DFT results

Crystal & Space group & System & Theory & Remark & Result & experiment \\
\hline
Te$_{3}$Se$_{5}$ & No. 221 & - & DFT (PBEsol) & - & B$_{0}$ 71 GPa & - \\
lithium fluoride (LiF) & - & (001) slab, 13.7 Å thick & DFT (PBE) & - & calculated E$_{gap}$ 6.9 eV & bulk LiF (Fm-3m): band gap = 14.2 eV (single crystal, direct) \\
W$_{2}$MoSi$_{6}$ & No. 21 & (001) slab, 13.2 Å thick & SevenNet-0 (machine-learned potential) & - & surface energy γ 1.1 J m-2 & - \\
ordered Cd$_{0.75}$Zn$_{0.25}$Te & No. 8 & (010) slab, 11.3 Å thick & DFT (PBEsol) & - & ionization potential (IP) 5.3 eV & - \\
ilmenite-type MnNiO3 & R-3 & - & PBEsol+U & not the ground state & calculated largest eigenvalue gap in the neighborhood of the Fermi level 1.276 eV; calculated electronic gap between occupied and empty levels 1.276 eV & MnNiO3 (rhombohedral, R-3): band gap = 2.2 eV (nanostructure, UV-visible absorption) \\
WC-type tantalum carbide & - & (11$\bar{2}$0) slab, 7.6 Å thick & DFT (PBE) & - & mean NN distance 2.154 Å; height difference between the highest and lowest nuclei in the film 5.851 Å; shortest interatomic distance d$_{min}$ 2.049 Å & - \\
ordered Sn$_{0.5}$Ge$_{0.5}$CrTe$_{3}$ & - & two-dimensional crystal & HSE06 hybrid DFT & doubtful & CBM depth below vacuum 4.4 eV & - \\
ordered Hf$_{0.5}$Ti$_{0.5}$Te$_{2}$ & - & V$_{Ti}^{0}$ in a sheet, 36-atom supercell, referenced to the pure elements & DFT (PBEsol) & doubtful & ΔE$_{f}$ 4.0 eV & - \\
ordered Hf$_{0.5}$Zr$_{0.25}$Ti$_{0.25}$NBr & No. 42 & - & r2SCAN+D3(BJ) & - & formation energy -2.0 eV per atom & - \\
Sc$_{2}$PBr$_{3}$ & No. 123 & - & PBE+rVV10L & - & DOS within ~0.4 eV of E$_{F}$ 0.337 states/eV per atom & - \\
ordered Sn$_{0.5}$Ge$_{0.5}$S$_{0.5}$Se$_{0.5}$ & No. 160 & (11$\bar{2}$0) slab, 8.0 Å thick & r2SCAN meta-GGA & - & CBM depth below vacuum 3.8 eV & - \\
Fe$_{2}$PtNi & No. 47 & (110) slab, 8.6 Å thick & EAM (force field) & - & surface energy γ 2.1 J m-2 & - \\
HfTiN & Cmmm & (010) surface, 3.8 Å film & DFT (PBE) & - & mean NN distance 2.103 Å; height difference between the highest and lowest nuclei in the film 2.861 Å; shortest interatomic distance d$_{min}$ 2.077 Å & - \\
W2S3Se & P3m1 & Ta substituting for W (next to 3 S and 3 Se), 1 in 8 & HSE06 hybrid DFT & - & calculated largest eigenvalue gap in the neighborhood of the Fermi level 0.869 eV; calculated electronic gap between occupied and empty levels 0.000 eV & - \\
PbF2 & Fm-3m & (111) surface, 10.2 Å film & DFT (PBE) & doubtful: it includes the strain energy of another functional's geometry & surface energy γ 0.2 J m-2 & - \\
Co$_{2}$Ag & No. 139 & - & EAM (force field) & - & frequency of the lowest Γ-point optical mode (negative values denote imaginary frequencies) 124.0 cm^-1 & - \\
ZnI2O6 & P3 & - & PBE+D3(BJ) & - & lattice parameter a 5.604 Å; mass density 5.361 g/cm3 & ZnI2O6 (phase not stated): density = 5.063 g/cm³ (278 K) \\
NiFe & No. 66 & (001) slab, 6.2 Å thick & EAM (force field) & - & surface energy γ 1.8 J m-2 & - \\
scandium aluminate (ScAlO$_{3}$) & No. 148 & - & DFT-LDA & doubtful & hole effective mass (harmonic mean over directions) 2.286 m_0 & - \\
MgMnGe & No. 129 & (100) slab, 3.9 Å thick & vdW-DF-C09 & - & electron work function 3.9 eV & - \\
ordered Sc$_{0.5}$In$_{0.5}$N & No. 123 & (110) slab, 4.6 Å thick & DFT (PBEsol) & - & mean NN distance 2.179 Å; height difference between the highest and lowest nuclei in the film 2.375 Å; shortest interatomic distance d$_{min}$ 2.085 Å & - \\
CdCl2 & R-3m & sheet, 2 layers & PBE+D3 & - & ionization potential (IP) 7.9 eV & - \\
fluorite-type Al2Cu & Fm-3m & neutral Al interstitial, 24-atom cell, Al-rich & DFT (PBE) & doubtful: it includes the strain energy of another functional's geometry & ΔE$_{f}$ 1.0 eV & - \\
B20 CoGe & P213 & (001) surface, 4.6 Å film & DFT (PBE) & - & electron work function 4.5 eV & - \\
Sr$_{2}$TiSnO$_{6}$ & No. 87 & (100) slab, 8.5 Å thick & WC & doubtful: it includes the strain energy of another functional's geometry & surface energy γ 1.2 J m-2 & - \\
InGaAlAs$_{3}$ & No. 44 & - & r2SCAN meta-GGA & - & lattice parameter a 4.105 Å; b lattice parameter 4.111 Å; cell parameter along the c axis 17.48 Å; mass density 4.910 g/cm3; mean NN distance 2.493 Å; shortest interatomic distance d$_{min}$ 2.464 Å & - \\
Li$_{2}$AgSn$_{2}$ & No. 141 & (001) slab, 14.9 Å thick & PBE+D3 & - & surface energy γ 1.2 J m-2 & - \\
yttrium niobate (YNbO$_{4}$) & No. 13 & (001) slab, 10.5 Å thick & HSE06@PBE & - & ionization potential (IP) 8.4 eV & - \\
ordered MoGe$_{0.5}$Si$_{1.5}$ & No. 38 & - & PET-MAD-S 1.6 (machine-learned potential) & - & G$_{VRH}$ 173.0 GPa; E$_{VRH}$ 395.0 GPa; ν$_{VRH}$ 0.141; longitudinal sound velocity v$_{l}$ (polycrystalline) 7.670 km/s; transverse acoustic velocity v$_{T}$ in polycrystalline form 4.956 km/s; Debye temperature Θ$_{D}$ from the average sound velocity 676.7 K & - \\
InGaO$_{3}$ & No. 148 & (0001) slab, 19.1 Å thick & PBE+D3(BJ) & - & ionization potential (IP) 6.2 eV & - \\
ordered SnS$_{1.5}$Te$_{0.5}$ & No. 156 & V$_{Sn}^{0}$ (next to 3 S and 3 Te), supercell size: 24 atoms & PBE+D3 & - & DOS within ~0.4 eV of E$_{F}$ 0.170 states/eV per atom & - \\
magnesium oxide (MgO) & - & (110) slab, 7.5 Å thick & PBE+D3 & doubtful: it includes the strain energy of another functional's geometry & surface energy γ 2.6 J m-2 & MgO (Fm-3m): surface energy = 1.2 J/m² (298 K) \\